Simulation summary

| formula | space group | system | method | remark | result | observed |
|---|---|---|---|---|---|---|
| Zr2Rh | I4/mmm | - | SOGGA | - | density of states within about 0.4 eV of the Fermi level 0.853 states/eV per atom | - |
| ordered Mg0.5Zn0.5S | P3m1 | 1 + 1 superlattice | PBEsol | - | elastic Debye temperature 334.9 K | - |
| Ta2V | P4/mmm | - | MS-B86bl | - | calculated band gap 0.00 eV | - |
| Mg4Ag6InHg | P2/m | 1 + 1 superlattice | OFR2 | doubtful: it includes the strain energy of another functional's geometry | formation energy -0.15 eV per atom | - |
| Ta2W | P4/mmm | - | MS-B86bl | - | calculated band gap 0.00 eV | - |
| hcp niobium | - | - | PBEsol+DMFT | - | calculated band gap 0.00 eV | Nb (phase not stated): band gap 0 eV (a metal, no gap) |
| NbMnNi2 | I4/mmm | - | WC | doubtful: it includes the strain energy of another functional's geometry | formation energy -0.17 eV per atom | - |
| VMoWSi3C6 | P3m1 | 2 + 2 superlattice | PET-MAD-S 1.6 (machine-learned potential) | - | volume 11.3 Å³ per atom | - |
| ordered IrSi0.5Ge0.5P | Pm | 1 + 1 superlattice | r2SCAN0 | - | volume 15.2 Å³ per atom | - |
| BaAgSb | P63/mmc | - | PBEsol | - | volume 30.3 Å³ per atom | volume 30.99 Å³/atom (diffraction) |
| MoFeIr2 | P4/mmm | - | optPBE-vdW | - | volume 13.9 Å³ per atom | - |
| TaPtSe3Te | P3m1 | - | HSE06+D3(BJ) | doubtful: it includes the strain energy of another functional's geometry | formation energy -0.51 eV per atom | - |
| LuScSe2 | P-3m1 | 4 + 4 superlattice | PBEsol | - | formation energy -1.68 eV per atom | - |
| Hf3Zr3PtPd | R-3 | 2 + 2 superlattice | r2SCAN | - | density 11.53 g/cm³; mean distance to the nearest neighbour 2.749 Å; lattice constant a 7.684 Å; lattice constant c 18.77 Å; mean distance from Zr to its 14 nearest neighbours 3.172 Å; mean distance from Hf to its 14 nearest neighbours 3.139 Å | - |
| NbMoB4 | P6/mmm | 1 + 1 superlattice | PBEsol | - | formation energy -0.57 eV per atom | - |
| Mo2NiPt | P2/m | 2 + 2 superlattice | SevenNet-0 (machine-learned potential) | - | formation energy -0.23 eV per atom | - |